Calculated properties

crystal & symmetry & case & theory & remark & result & experiment \\
\hline
cubic LiZnN & F-43m & biaxial ε∥ = +0.8%, (110) plane & PBE+D3 & - & V/N 9.8 Å^3/atom & unstrained LiZnN (F-43m): volume 9.67 Å³/atom (diffraction) \\
GaAl2As3 & I-4m2 & +2% biaxial strain in the (001) plane & PBE & - & lattice parameter a 4.143 Å; lattice parameter c 16.85 Å; density 4.000 g cm⁻³; average nearest-neighbor distance 2.500 Å; minimum first-shell coordination distance d_min of Al 2.497 Å; longest center-to-vertex distance in the Al coordination polyhedron 2.501 Å & - \\
tetragonal HfWO5 & I4mm & keeping the TiWO5 lattice & PBEsol & - & theoretical Eg 1.64 eV & - \\
rhombohedral IrRhCo2 & R-3m & under +2.25% shear between [0001] and [1-100] & PBEsol & - & theoretical Eg 0.00 eV & - \\
cubic ZrCoAs & F-43m & - & GW (G₀W₀@PBE) & - & theoretical Eg 1.46 eV & - \\
SrBa2F6 & P-3m1 & +1.12% shear strain between [0001] and [11-20] & optB88-vdW & - & theoretical Eg 6.67 eV & - \\
cubic K3W4O12 & Im-3m & at p = 8 GPa & PBEsol & - & V/N 12.0 Å^3/atom & - \\
GeSi3O8 & P3 & - & MACE-MPA-0 (machine-learned potential) & - & V/N 16.8 Å^3/atom & - \\
rhombohedral LiY3Pd2Cd2 & R-3m & - & SevenNet-0 (machine-learned potential) & - & E_form -0.37 eV atom⁻¹ & - \\
cubic MnTi2O4 & Fd-3m & - & MS2 & - & electronic DOS in a window of about ±0.4 eV centered on the Fermi energy 0.433 states/eV per atom; spin polarization around the Fermi energy -86.62 %; largest single-site spin moment (m_max) 4.297 μ_B & - \\
Ta2TiVC4 & P2/m & - & PBE & - & electronic DOS in a window of about ±0.2 eV centered on the Fermi energy 0.408 states/eV per atom & - \\
monoclinic ZrGeSi2O8 & C2 & ordered C2 structure with 50% unlike-atom pairs & AM05 & doubtful: it includes the strain energy of another functional's geometry & energy difference ΔE with respect to the C2 arrangement having 100% dissimilar-atom pairs -0.727 meV atom⁻¹ & - \\
MgO & - & - & revPBE & doubtful: it includes the strain energy of another functional's geometry & energy per atom referenced to the R-3m structure -58.67 meV atom⁻¹ & - \\
Ga2SeS & - & two-dimensional crystal, ε_biax = +4% in plane & PBE & - & minimum optical phonon frequency ω_min at the Γ point (imaginary modes negative) 60.28 cm^-1 & - \\
monoclinic Hf3W3C5 & Cm & biaxial ε∥ = +1.5%, (001) plane & PBEsol & - & electronic DOS in a window of about ±0.4 eV centered on the Fermi energy 0.362 states/eV per atom; strain-induced change in total energy 7.934 meV atom⁻¹; mean in-plane stress σ∥ (positive = tensile) 7.038 GPa & - \\
Hf2SSe3 & - & sheet & PBEsol & - & E_form -1.39 eV atom⁻¹ & - \\